Simulation summary

| formula | space group | case | theory | remark | result | experimental value |
|---|---|---|---|---|---|---|
| antiferrodistortive strontium titanium oxide | - | neutral interstitial H, supercell size: 40 atoms | DFT-HSE06 | doubtful | calculated largest spacing between adjacent energy levels near the Fermi level 3.340 eV; calculated highest occupied to lowest unoccupied eigenvalue gap 0.000 eV; total spin magnetic moment of the cell 0.000 Bohr magnetons; largest single-site spin moment (m_max) 0.054 Bohr magnetons | undoped SrTiO3 (I4/mcm): band gap 3.2 eV (single crystal, 4.2 K, spectroscopic ellipsometry) |
| intermetallic CoAu2CuSn4 | #156 | neutral Cu on the Au site (next to 1 Au, 1 Cu and 6 Sn), supercell size: 32 atoms | HSE12s | - | electronic density of states near the Fermi level (within about 0.4 eV) 0.339 states/eV per atom | - |
| yttrium nickel bromide (Y6NiBr10) | #2 | (010) face, slab thickness = 8.1 Å | DFT (LDA) | doubtful: it includes the strain energy of another functional's geometry | γ_surf 0.16 J m-2 | - |
| yttrium silver selenide (YAgSe2) | #113 | (100) face, slab thickness = 6.6 Å | DFT-HSE06 | - | calculated E_g 3.16 eV | - |
| intermetallic Ta2Ru | #63 | neutral Ta on the Ru site, supercell of 36 atoms, under ruthenium-rich conditions | r²SCAN+SOC | doubtful: it includes the strain energy of another functional's geometry | formation energy 0.63 eV | - |
| intermetallic Zr3Pt2PdZn3 | #157 | Hg replacing Zn, 1-in-9 replacement | r²SCAN+SOC | - | electronic density of states near the Fermi level (within about 0.4 eV) 0.569 states/eV per atom | - |
| Hf2Nb2CN3 (110) | #10 | slab thickness = 13.3 Å | DFT-PBEsol | - | calculated E_g 0.00 eV | - |
| scandium nickel arsenide (Sc2NiAs) | #38 | (010) face, slab thickness = 3.7 Å | r²SCAN+rVV10 | - | γ_surf 1.76 J m-2 | - |
| UO2Cl | - | sheet | DFT-PBEsol | - | E_vac − E_CBM 5.67 eV | - |
| intermetallic Ag2CuAl | #99 | - | DFT-r2SCAN | - | electronic density of states near the Fermi level (within about 0.2 eV) 0.238 states/eV per atom; mean Fermi velocity ⟨v_F⟩ 10.60 10⁵ m/s | - |
| HfTi2Fe3IrRh2Ga3 | #8 | - | DFT-r2SCAN | - | crystallographic density D_x 10.74 g/cc; mean distance to the closest neighbouring atom 2.568 Å; unit-cell edge length a 14.07 Å; lattice constant b 4.242 Å; cell parameter along the c axis 6.006 Å; lattice parameter β (conventional cell) 115.2 degrees | - |
| intermetallic Co7Cu | #44 | - | EAM (force field) | - | polycrystalline shear modulus in the Voigt-Reuss-Hill approximation 65.58 GPa; Hill Young's modulus E_H 175.4 GPa; Poisson's ratio (Hill) 0.338; polycrystalline longitudinal sound velocity 5.510 km/s; polycrystalline shear wave velocity 2.727 km/s; Debye temperature from elastic wave velocities 407.3 K | - |
| K4Pd2H6BrCl | #44 | - | DFT (LDA) | - | electron effective mass 0.64 m₀ | - |
| Y2TaPt9 | P4/mmm | Zr substituting for Y, 1 in 4 | DFT-r2SCAN | - | electronic density of states near the Fermi level (within about 0.4 eV) 0.228 states/eV per atom | - |
| Zr2O | P312 | neutral O vacancy (site 1 of 5), 36-atom cell, Zr-rich | DFT-HSE06 | doubtful: it includes the strain energy of another functional's geometry | formation energy -0.40 eV | - |
| uranium copper germanide (UCu2Ge2) | #139 | (100) face, slab thickness = 6.0 Å | DFT-PBEsol | - | electronic density of states near the Fermi level (within about 0.2 eV) 1.678 states/eV per atom; spin polarization P close to the Fermi level 66.20 %; largest single-site spin moment (m_max) 2.460 Bohr magnetons | - |
| intermetallic La4ZnAl2 (10-11) | #166 | slab thickness = 8.9 Å | DFT-HSE06 | - | electron work function 2.97 eV | - |
| intermetallic Fe2Pd3Ni | - | (100) slab, ~12 Å slab cut parallel to the {112} planes of the tetragonal parent structure | DFT-PBEsol | - | electronic density of states near the Fermi level (within about 0.2 eV) 0.829 states/eV per atom; spin polarization P close to the Fermi level -61.38 %; largest single-site spin moment (m_max) 3.259 Bohr magnetons | - |
| Ta2NbMo3 | P4/mmm | (110) surface, 6.8 Å film | DFT-HSE06 | doubtful | electronic density of states near the Fermi level (within about 0.2 eV) 0.866 states/eV per atom | - |
| Sc5PtAu4 | P4/mmm | (110) surface, 9.4 Å film | DFT-r2SCAN | - | mean distance to the closest neighbouring atom 2.791 Å; film thickness (nucleus to nucleus) 7.449 Å; minimum atomic pair distance r_min 2.656 Å | - |
| Rb2PdF3Br | Amm2 | (110) surface, 3.6 Å film | DFT-HSE06 | doubtful: the cells may differ in a second way, such as a distortion that only some of them made, so their differences needn't come from the stated change | calculated E_g 4.10 eV | - |
| Zn2InPN4 | Pmn21 | - | DFT-r2SCAN | - | calculated E_g 1.90 eV | - |
| Ga3Al3P4As2 | #8 | neutral missing Ga atom (site 3 of 3), supercell size: 36 atoms, reference: pure elements | DFT-PBEsol | - | formation energy 3.85 eV | - |
| Zr3Nb2N5 | C2/m | - | HSE12 | - | electronic density of states near the Fermi level (within about 0.2 eV) 0.233 states/eV per atom | - |
| intermetallic CaPd2Sn | #194 | neutral missing Ca atom, supercell size: 32 atoms | SOGGA | - | electronic density of states near the Fermi level (within about 0.4 eV) 0.503 states/eV per atom | - |
| EuBrI | #62 | neutral I self-interstitial, supercell size: 24 atoms, reference: pure elements | SevenNet-l3i5 (machine-learned potential) | doubtful: the cell, or its vacuum, may be too small for this result | formation energy 1.58 eV | - |
| manganese cobalt silicide (Mn2Co3Si) | #65 | Ga replacing Si, 1-in-6 replacement | DFT-PBEsol | - | electronic density of states near the Fermi level (within about 0.4 eV) 0.602 states/eV per atom; spin polarization P close to the Fermi level 72.16 %; total spin magnetic moment of the cell 53.02 Bohr magnetons; largest single-site spin moment (m_max) 2.930 Bohr magnetons | - |
| magnesium zinc sulfide (MgZn2S3) | #36 | (100) face, slab thickness = 11.6 Å | DFT-HSE06 | - | mean distance to the closest neighbouring atom 2.319 Å; film thickness (nucleus to nucleus) 10.05 Å; minimum atomic pair distance r_min 2.247 Å | - |
| L12 Pt3Ag | #221 | - | DFT-r2SCAN | - | unit-cell edge length a 3.972 Å | a = 3.88 Å (γ, L1_2 (AuCu3 type), composition approximate) |
| zirconium selenide (ZrSe) | #194 | - | DFT (LDA) | - | electronic density of states near the Fermi level (within about 0.4 eV) 0.396 states/eV per atom | - |
| Bi4As2S3 | P-3m1 | Se substituting for S (3-fold site), 1 in 12 | PET-OMat-S+D3(BJ) (machine-learned potential) | - | substitutional energy 0.05 eV | - |
| cesium lead chloride (CsPb2Cl5) | #71 | - | r²SCAN+rVV10 | - | electron effective mass 0.44 m₀ | - |